Calculated properties

When rhombohedral GeSc2Se2Te2 (R-3m) (at 2 GPa) is calculated with DFT-LDA, the volume is 25.3 Å³/atom. We ran DFT-LDA on a 2D form of platinic oxide and found that its electron affinity is 5.37 eV. We ran DFT-LDA on tetragonal SrPbTiSnO6 (P4_2/mmc) (remark: doubtful: it includes the strain energy of another functional's geometry) and found that its energy relative to the F-43m order is 7.452 meV/atom. When Na2FeO4 (Cmcm) is calculated with DFT (PBE), the lattice constant a is 5.903 Å, the lattice constant b is 9.348 Å, the lattice constant c is 7.211 Å, the density is 2.768 g/cm³, the mean distance to the nearest neighbour is 1.859 Å and the shortest distance from Fe to its first shell of neighbours is 1.644 Å. Experiment gives it a = 5.675, b = 9.349, c = 7.16 Å (powder, diffraction cell quoted from ICSD 50478, on the paper's own axes). We ran DFT (PBE) on tetragonal intermetallic Fe5PtNi4 (P4/mmm) (+5.4% shear strain between [100] and [001]) and found that its density of states within about 0.2 eV of the Fermi level is 0.635 states/eV per atom, its spin polarisation near the Fermi level is -49.99 % and its largest spin moment on one atom is 2.670 μB. We ran MACE-MPA-0 (machine-learned potential) on monoclinic yttrium orthoniobate (P2/c) (started as Pc) and found that its formation energy is -3.27 eV/atom. When cubic cesium hexachloropalladate (Fm-3m) is calculated with PET-MAD-S 1.6+D3(BJ) (machine-learned potential), the volume is 29.2 Å³/atom. When orthorhombic manganese silicon nitride (Pna2_1) is calculated with DFT (r2SCAN), the net magnetic moment is 0.00 μB/atom. We ran PET-OMAD-S (machine-learned potential) on rhombohedral SnGe2C2 (R3m) and found that its formation energy is 0.82 eV/atom. We ran PET-OMAD-S (machine-learned potential) on orthorhombic SnGeTe2 (Imma) and found that its volume is 28.3 Å³/atom. When NiIn2SnO6 (P-6m2) (+3.6% biaxial strain in the (0001) plane) is calculated with DFT (PBEsol) (remark: doubtful), the energy relative to the unstrained cell is 23.42 meV/atom. When rhombohedral PbSiP2 (R3m) (+1.6% biaxial strain in the (0001) plane) is calculated with GW (G0W0 from PBE), the computed band gap is 0.76 eV. We ran DFT (PBE) on rocksalt sodium bromide (at 1.5 GPa) and found that its volume is 25.9 Å³/atom. When NaBr (Fm-3m) at ambient pressure is measured, the volume is 26.64 Å³/atom (diffraction). We ran DFT-LDA on cubic BST 50/50 (Fm-3m) (-1.2% biaxial strain in the (110) plane) and found that its energy relative to the unstrained cell is 4.825 meV/atom and its mean in-plane stress, positive in tension is -5.152 GPa. When rhombohedral lanthanum gallium oxide (+1.2% biaxial strain in the (0001) plane) is calculated with PET-OMAD-S+D3(BJ) (machine-learned potential), the energy relative to the unstrained cell is 3.524 meV/atom and the mean in-plane stress, positive in tension is 3.633 GPa. We ran LAK on Pb2Si (Imm2) (-1.5% uniaxial strain along [100]) and found that its volume is 36.2 Å³/atom.